r2SCAN gives tetragonal Ce2IrRh5B2 (I4/mmm, tetragonal) (remark: doubtful: it includes the strain energy of another functional's geometry) a formation energy of -0.76 eV/atom.
PET-OMat-S (machine-learned potential) gives ZrCrW (P-4m2) a volume of 17.0 Å³/atom.
r2SCAN gives orthorhombic Sc4SiSe2S (Fmmm, orthorhombic) a volume of 19.8 Å³/atom.
LDA gives monoclinic ScBr2I (C2/m, monoclinic) (under biaxial strain of -1.2% in the (001) plane) (remark: doubtful) a hole mass (harmonic mean over directions) of 0.770 m_e.
r2SCAN gives tetragonal MgIr2Ga2 (P4/mbm, tetragonal) (at 3 GPa) a volume of 14.8 Å³/atom.
PBEsol predicts that rhombohedral NaRhS2 (R-3m, rhombohedral) (remark: doubtful) has a mean electronic relative permittivity of 11.54 and a long-wavelength refractive index (mean over directions) of 3.397.
HSE06+D3 predicts that monoclinic C6H9BrN2S2 (C2/c, monoclinic) has a volume of 11.6 Å³/atom. In the lab, C6H9BrN2S2 (C2/c) shows a volume of 11.80 Å³/atom (291 K, diffraction).
mBEEF predicts that rhombohedral Ba2CoB2O6 (R-3m, rhombohedral) (under biaxial strain of +3.6% in the (0001) plane) (remark: doubtful: the average over energy may be far from the value at the Fermi level itself, and can even change the other way) has a density of states within about 0.4 eV of the Fermi level of 0.253 states/eV per atom.
AM05 predicts that monoclinic FeCoPdNi (P2/m, monoclinic) has a magnetic moment of 1.37 μB/atom. Measurements on Fe0.25Co0.25Ni0.25Pd0.25 (alloy, Fm-3m) find a saturation moment per atom of 1.478 μB (magnetization isotherm at 50 K).
mBEEF gives tetragonal AuAlGeSe4 (I-4, tetragonal) an electron effective mass of 0.16 m_e.
rVV10 gives triclinic C6H14AgN4O12 (P-1, triclinic) (under biaxial strain of -1% in the (001) plane) (remark: doubtful: the average over energy may be far from the value at the Fermi level itself, and can even change the other way) a density of states within about 0.4 eV of the Fermi level of 0.103 states/eV per atom.
v2-sregTM gives trigonal Au3NiIn2 (P3m1, trigonal) a density of states within about 0.2 eV of the Fermi level of 0.410 states/eV per atom.
HLE16 gives α-silver aluminate (under uniaxial strain of +1.5% in the [11-20] direction, other dimensions fixed) an onset of strong absorption (10 per μm) of 3.709 eV, a reflectance at 589 nm of 12.37 %, a refractive index at 589 nm of 2.085, an extinction coefficient at 589 nm of 0.000, a refractive index at 193 nm of 1.217 and an extinction coefficient at 193 nm of 1.004.
HSE03 predicts that Mo2Co5Ir (Amm2) has a theoretical band gap of 0.00 eV.
PBEsol predicts that orthorhombic Mg2Si (magnesium silicide) (Pnma, orthorhombic) (at 8 GPa) has a density of states within about 0.4 eV of the Fermi level of 0.213 states/eV per atom.
HSE06 predicts that tetragonal Mo5W4Al (P4/mmm, tetragonal) has a formation energy of 0.00 eV/atom.
optB88-vdW predicts that tetragonal SrZrO3 (I4/mcm) has a volume of 14.2 Å³/atom. When SrZrO3 (Pnma) is measured, the volume is 13.79 Å³/atom (diffraction).
RS-DDH gives tetragonal Ca5Bi2O2 (P4/mmm, tetragonal) (under biaxial strain of +2.4% in the (001) plane) a theoretical smallest direct gap of 1.426 eV and a median energy of the optical transitions of 4.240 eV.
HSE06 predicts that rhombohedral RbK4CuAs2 (R-3m, rhombohedral) has a theoretical smallest direct gap of 1.529 eV.
HSE06 gives CdGa4O7 (C2/c) a theoretical smallest direct gap of 3.771 eV.
r2SCAN predicts that AlMoN2 (Pmma) (on the lattice of VMoN2) has a theoretical band gap of 0.00 eV.
r2SCAN gives cubic K2TaBr6 (Fm-3m, cubic) (ε_[110] = +2.4%, uniaxial) a density of states within about 0.2 eV of the Fermi level of 0.979 states/eV per atom, an energy relative to the unstrained cell of 1.043 meV/atom and a uniaxial stress, positive in tension of 0.384 GPa.
r2SCAN gives tetragonal ordered PbSe0.5S0.5 (P-4m2, tetragonal) an electron effective mass of 0.44 m_e.
r2SCAN predicts that trigonal AuAgIn2 (P3m1, trigonal) (at 2 GPa) has a lattice constant a of 3.155 Å, a lattice constant c of 9.569 Å, a density of 10.76 g/cm³, a mean distance to the nearest neighbour of 2.890 Å, a shortest distance from In to its first shell of neighbours of 2.908 Å and a longest distance from In to its first shell of neighbours of 3.323 Å.
SevenNet-0 (machine-learned potential) predicts that trigonal BaBiPO6 (P312, trigonal) has a lowest optical phonon at the zone centre (negative if imaginary) of 85.89 cm⁻¹.
PET-MAD-S 1.6 (machine-learned potential) gives tetragonal Zn4SSeTe2 (I-42m, tetragonal) a shear modulus (Hill average) of 27.17 GPa, a Young's modulus (Hill average) of 70.01 GPa, an elastic constant C11 of 78.53 GPa, an elastic constant C12 of 43.27 GPa, an elastic constant C13 of 43.60 GPa and an elastic constant C33 of 77.84 GPa.
r2SCAN+D3(BJ) predicts that cubic InN (indium nitride) (F-43m, cubic) has a volume of 15.5 Å³/atom. In experiments on InN (P63mc), the volume is 15.39 Å³/atom (diffraction).
r2SCAN gives trigonal BaRhO6I (P312, trigonal) (at 10 GPa) (remark: doubtful: two programs disagree under PBEsol) a volume of 14.0 Å³/atom.
PBEsol gives Cu2Ag3Sn (Cmmm) a density of states within about 0.2 eV of the Fermi level of 0.286 states/eV per atom.
PBEsol predicts that orthorhombic V4WCr3N4 (Amm2, orthorhombic) (cell parameters taken from Nb4WCr3N4) has a density of states within about 0.4 eV of the Fermi level of 0.747 states/eV per atom.
SevenNet-0 (machine-learned potential) gives trigonal Co6NiGe4 (P3m1, trigonal) a formation energy of -0.16 eV/atom.
HSE06 gives monoclinic BaLaNiSbO6 (Cm, monoclinic) (at 2 GPa) a volume of 12.8 Å³/atom.